crystal & space group & system & theory & remark & result & experiment \\
\hline
BaSrTi2O6 & P4/mmm & +0.75% uniaxial strain parallel to [001] & DFT-PBE & - & lattice parameter a 3.975 Å; c-axis lattice parameter 8.021 Å; theoretical density 5.460 g/cm^3; mean nearest-neighbor separation 2.148 Å; minimum first-shell distance around Ba 2.811 Å; largest Ba–ligand distance in the first coordination shell 2.867 Å & - \\
CdSn2O3 & C2/m & - & DFT-r2SCAN & - & average electron effective mass 0.44 m₀ & - \\
In3P2Sb & C222 & - & DFT-PBE & - & ΔHf -0.16 eV atom⁻¹ & - \\
tetragonal SrZrO3 & I4/mcm & +1.6% uniaxial strain parallel to [001] & MACE-MPA-0 (machine-learned potential) & - & V/N 14.5 Å3/atom & unstrained SrZrO3 (Pnma): volume 13.79 Å³/atom (diffraction) \\
Pb2CaI6 & P3m1 & - & PBE+D3(BJ) & - & hole effective mass (harmonic mean over directions) 0.891 m₀ & - \\
Cs2RbBr3 & I4/mmm & - & DFT-PBE & - & second-order elastic constant C33 24.20 GPa; second-order elastic constant C44 3.48 GPa & - \\
In2AsSb & P3m1 & - & SevenNet-0 (machine-learned potential) & - & V/N 33.0 Å3/atom & - \\
CdMnTe2 & P4/mmm & - & DFT-r2SCAN & not the ground state & N(E) within ~0.2 eV of EF 0.206 states/eV per atom; average Fermi velocity 5.281 10⁵ m/s; spin polarization near EF 79.15 %; max. atomic spin moment ms 4.467 Bohr magnetons & - \\
Ti2C & Fd-3m & -0.5% biaxial strain in the (001) plane & DFT-PBEsol & - & N(E) within ~0.4 eV of EF 0.528 states/eV per atom; E_strained − E_unstrained 0.448 meV per atom; average of the two in-plane principal stresses (tension taken as positive) -1.034 GPa & - \\
MoCrS4 & P-6m2 & under biaxial strain of -1.2% in the (0001) plane & HSEsol & - & computed E_gap 0.84 eV & - \\
ordered W0.5Mo0.5S2 & Pm & under biaxial strain of +2.25% in the (001) plane & PBE+D3(BJ) & - & hole effective mass (harmonic mean over directions) 0.590 m₀; E_strained − E_unstrained 14.84 meV per atom; average of the two in-plane principal stresses (tension taken as positive) 6.074 GPa & - \\
monoclinic ZrO2 & - & under biaxial strain of +2% in the (001) plane, other dimensions fixed & DFT-PBEsol & doubtful & average electron effective mass 1.55 m₀ & - \\
Nb2VRe & P2/m & - & r2SCAN+rVV10 & doubtful: it includes the strain energy of another functional's geometry & ΔHf -0.14 eV atom⁻¹ & - \\
Cd2ZnO3 & Immm & - & MACE-MPA-0 (machine-learned potential) & - & lowest optical phonon frequency at Γ (imaginary shown as negative) -87.73 cm^-1 & - \\
MgO & P63mc & - & DFT (LDA) & - & average electron effective mass 0.31 m₀ & - \\
ordered Ge1.5Si1.5N4 & C2 & +1% uniaxial strain parallel to [100] & DFT-PBE & - & E_strained − E_unstrained 1.053 meV per atom; σ (uniaxial, tension positive) 3.311 GPa & - \\
Hf4PtSi3 & Pm & +4.5% biaxial strain in the (001) plane & DFT-r2SCAN & - & computed E_gap 0.00 eV & - \\
SiS2 & P6222 & - & DFT-PBEsol & - & lowest optical phonon frequency at Γ (imaginary shown as negative) -59.45 cm^-1 & - \\
LaCu2 & P6/mmm & under biaxial strain of -0.5% in the (11-20) plane & PET-OMat-S (machine-learned potential) & - & E_strained − E_unstrained 0.248 meV per atom; average of the two in-plane principal stresses (tension taken as positive) -0.337 GPa & - \\
SnGe2Si3N8 & Pm & at p = 5 GPa & DFT-r2SCAN & doubtful & hole effective mass (harmonic mean over directions) 1.776 m₀ & - \\
ordered Hf0.25Zr0.75O2 & I-42m & at p = 12 GPa & DFT-r2SCAN & - & lowest optical phonon frequency at Γ (imaginary shown as negative) 117.3 cm^-1 & - \\
Ti2Ga3 & P4/m & - & DFT-PBEsol & - & ΔHf -0.52 eV atom⁻¹ & - \\
InCu7O4 & C2/m & - & revPBE & doubtful: it includes the strain energy of another functional's geometry & ΔHf -0.32 eV atom⁻¹ & - \\
C54 TiSi2 & Fddd & -3% biaxial strain in the (010) plane & DFT-PBE & - & N(E) within ~0.2 eV of EF 0.354 states/eV per atom; E_strained − E_unstrained 37.94 meV per atom; average of the two in-plane principal stresses (tension taken as positive) -15.36 GPa & - \\